Simulation summary

Ga4AlAsP4 (space group R3m)
functional: PET-OMAD-S (machine-learned potential)
cell volume per atom: 20.7 Å³ per atom

Au5Sn (space group R32), under 20 GPa pressure
functional: HISS
cell volume per atom: 16.3 Å³ per atom
expt.: Au5Sn (R32) at ambient pressure: volume = 17.88 Å³/atom (diffraction)

Ta2NbSi2 (space group P4/mbm)
functional: DFT-LDA
cell volume per atom: 15.2 Å³ per atom

CoZn (space group Pm-3m)
functional: DFT-LDA
cell volume per atom: 11.0 Å³ per atom

LiNa2BiCl6 (space group R3)
functional: r²SCAN
cell volume per atom: 25.2 Å³ per atom

La2Ta3NbRu6 (space group I4mm)
functional: BEEF-vdW
cell volume per atom: 18.3 Å³ per atom

Nb2TiMo (space group Fm-3m)
functional: MS0
cell volume per atom: 16.8 Å³ per atom

TiNiAl (space group P63/mmc)
functional: GGA-PBEsol
cell volume per atom: 13.5 Å³ per atom

CdZnOS (space group P4/nmm)
functional: r²SCAN
cell volume per atom: 16.5 Å³ per atom

ScSBr (space group C2/m)
functional: r2SCAN+rVV10
cell volume per atom: 27.9 Å³ per atom

zinc-blende GaSb (space group F-43m), +2.4% biaxial strain in the (111) plane
functional: PET-OMat-S (machine-learned potential)
cell volume per atom: 31.2 Å³ per atom

Ga2AlNP2 (space group I-4m2)
functional: PBEsol+D3(BJ)
cell volume per atom: 16.5 Å³ per atom